1. W2MoS6 (P3m1, #156), +3% biaxial strain parallel to (0001): rVV10 lowest optical phonon at the zone centre (negative if imaginary) 21.59 cm⁻¹
2. La3CoBr3 (Pm-3m, #221): GGA-PBE formation energy -1.20 eV/atom
3. alpha-MnTe, -0.5% axial strain in the [1-100] direction: GGA-PBEsol (remark: doubtful) density of states within about 0.2 eV of the Fermi level 0.197 states/eV per atom
4. cubic CsCaBr3: r²SCAN electron effective mass 0.35 m_e
5. Ba2TiPbO6 (I4/m, #87), in the Ba2ZrPbO6 lattice: GGA-PBEsol lowest optical phonon at the zone centre (negative if imaginary) 26.56 cm⁻¹
6. β-Li3N (P63/mmc), +2.25% biaxial strain in the (10-10) plane: GGA-PBE calculated smallest direct gap 2.212 eV
7. TaNb3VN5 (Cm, #8), -2.4% biaxial strain parallel to (001): r²SCAN longest distance from Nb to its first shell of neighbours 2.291 Å, strain normal to the (001) plane 1.490 %
8. wurtzite CuCl (P63mc): SevenNet-l3i5+D3(BJ) (machine-learned potential) volume 18.8 Å³/atom [measured: volume = 21.25 Å³/atom (diffraction)]
9. spinel CdGa2O4: HSE06@PBE calculated smallest direct gap 3.301 eV [measured: band gap = 3.5 eV (powder, diffuse reflectance)]
10. Hf3Ti2N5 (R-3m, #166): revPBE density of states within about 0.2 eV of the Fermi level 0.359 states/eV per atom
11. HfSiO4 (F-43m, #216), +1% biaxial strain parallel to (111): LDA calculated smallest direct gap 4.688 eV
12. GaPS2Se2 (P2/m): GGA-PBEsol (remark: doubtful: it includes the strain energy of another functional's geometry) formation energy -0.19 eV/atom
13. GaAlSb2 (P3m1): GGA-PBEsol electron effective mass 0.04 m_e
14. Cs4GaNbBr12 (R-3m, #166): SevenNet-l3i5 (machine-learned potential) lowest optical phonon at the zone centre (negative if imaginary) 14.21 cm⁻¹
15. WMoSe3Te, 2D sheet: r2SCAN+SOC (remark: doubtful) ionization potential 5.33 eV
16. K4CuAgP2 (C2/m, #12), +1.5% biaxial strain parallel to (100): GGA-PBEsol hole mass (harmonic mean over directions) 1.798 m_e, energy relative to the unstrained cell 1.318 meV/atom, mean in-plane stress, positive in tension 0.582 GPa